orthorhombic SiC [Imm2], under 16 GPa pressure by LDA -> theoretical band-gap energy 0.2 eV [lab value: SiC (α (hexagonal), P63mc) at ambient pressure: band gap 3.0 eV]
MnFe2Si [Fm-3m], -1.5% uniaxial strain along [001] by HSE06 -> theoretical band-gap energy 0.0 eV
orthorhombic IrAlS [Pmn21], same cell size and shape as IrGaS by HSE06 -> theoretical band-gap energy 1.2 eV
monoclinic InSnI2Br [Cm] by HSE06 -> theoretical band-gap energy 1.9 eV
tetragonal MgAl2Se4 [I-4] by HSE06 -> theoretical band-gap energy 3.7 eV
CuAlTe2 [I-42d], at 1.5 GPa by DD-r2SCANH -> theoretical band-gap energy 2.2 eV [lab value: CuAlTe2 (chalcopyrite, I-42d) at ambient pressure: band gap 2.06 eV (300 K)]
rhombohedral MgCdZn3Te5 [R3m] by HSE06 -> theoretical band-gap energy 2.0 eV
trigonal Al6PAs5 [P3m1] by HSE06 -> theoretical band-gap energy 2.4 eV
Ca4Pd4ZnCd [C2/m] by PBEsol -> theoretical band-gap energy 0.0 eV
rhombohedral CdPb3S3Se [R3m] by PBEsol -> theoretical band-gap energy 0.7 eV
trigonal Nb2CuCS2 [P3m1], biaxially strained by -1.5% in the (11-20) plane by rev-vdW-DF2 -> theoretical band-gap energy 0.0 eV
rhombohedral In3Al2PSb4 [R3m], +3% biaxial strain in (0001), no Poisson relaxation by PBE0 -> theoretical band-gap energy 0.7 eV
monoclinic Sn3Ge2Pb7 [Cm] by r2SCAN -> theoretical band-gap energy 0.0 eV
moganite (SiO2) [C2/c], biaxially strained by +1.5% in the (010) plane by HSE06 -> theoretical band-gap energy 7.7 eV [lab value: unstrained SiO2 (amorphous, fused silica): band gap 9.0 eV (298 K)]
trigonal Li2BaCaSb2 [P-3m1] by PBEsol -> theoretical band-gap energy 0.2 eV
MgGa2Se4 [I-42m], on the lattice of MgAl2Se4 by evGW0@r2SCAN -> theoretical band-gap energy 2.7 eV [lab value: unstrained MgGa2Se4 (defect chalcopyrite-like, tetragonal, I-4): band gap 2.96 eV (powder, 300 K, UV-Vis-NIR diffuse reflectance)]